- Ba3V2O8 (R-3m): DD-RSH-CAM calculated direct band gap 7.253 eV, median energy of optical transitions 11.35 eV [measured: band gap = 3.57 eV (powder, UV-vis diffuse reflectance)]
- ScBN$_{2}$ (P-6m2, #187): MACE-MPA-0 (machine-learned potential) (remark: doubtful: it includes the strain energy of another functional's geometry) formation energy per atom 0.0 eV atom⁻¹
- Cu$_{2}$NiSn (P4/mmm, #123): HISS average DOS within approximately ±0.2 eV of the Fermi level 0.263 states/eV per atom, average electron speed at the Fermi level 11.10 10⁵ m/s
- HfPdSb (P-62m, #189): PBEsol formation energy per atom -0.6 eV atom⁻¹
- Nb$_{2}$Pt$_{3}$ (I4/mmm, #139): PBEsol average volume per atom 16 Å^3/atom
- ScGaBr6 (Fm-3m): PBEsol (remark: without LO-TO splitting) highest-frequency Γ mode without LO–TO splitting 223 1/cm
- Ti3B2O (C2/m): MACE-MPA-0 (machine-learned potential) modulus of rigidity (Hill average) 120.6 GPa, isotropic Young's modulus in the Voigt–Reuss–Hill (VRH) scheme 306.1 GPa, Voigt-Reuss-Hill Poisson ratio ν$_{VRH}$ 0.269, polycrystalline P-wave velocity 9.085 km/s, transverse elastic wave velocity in the polycrystal 5.105 km/s, Debye temperature (elastic) 764.2 K
- Bi2Te3-type indium sesquitelluride (R-3m, #166), +6.75% [1-100]/[11-20] shear strain: r2SCAN+D4 average DOS within approximately ±0.2 eV of the Fermi level 0.259 states/eV per atom